Calculated properties

According to PBE0, C substituting for O (3-fold site) in SrSnO3 (Imma) (1 in 18) has a calculated widest gap near the Fermi level of 3.377 eV, a calculated gap between filled and empty levels of 3.377 eV, a net spin moment of the cell of 2 μB and a largest spin moment on one atom of 0.833 μB. Experiment gives undoped SrSnO3 (Pnma) a band gap of 4.1 eV. At the rVV10 level, a sheet of AlBiSe (P21/m) (2 layers) shows an ionization energy of 4.45 eV. According to GGA-PBEsol, YZrGe (I4/mmm) has an energy of formation of -0.78 eV/atom. According to HSE, the (11-20) surface of Ti3CrN4 (R-3m) (5.9 Å film) (remark: doubtful) has a work function of 3.42 eV. At the DFT-LDA level, a neutral vacancy on the Sn sublattice in Ca$_3$AuSn$_3$Ge$_2$ (#157) (27-atom cell) shows a density of states within about 0.4 eV of the Fermi level of 0.372 states/eV per atom. At the PBEsol+DMFT level, a (010)-oriented surface of BaVSn$_2$F$_8$ (#2) (5.5 Å film) shows a largest lasting moment of a d shell in the paramagnet of 2.926 μB and a largest instantaneous moment of a d shell of 2.979 μB. At the r²SCAN level, Na substituting for Al in Pt2CuAl (P4/mmm) (1 in 8) shows a lattice constant a of 3.982 Å, a lattice constant c of 3.497 Å, a mean distance from the doped site to its 12 nearest neighbours of 2.754 Å and a change in volume per atom of 0.784 %. At the HISS level, TaMoS$_3$Se (#160) shows a density of states within about 0.4 eV of the Fermi level of 0.301 states/eV per atom.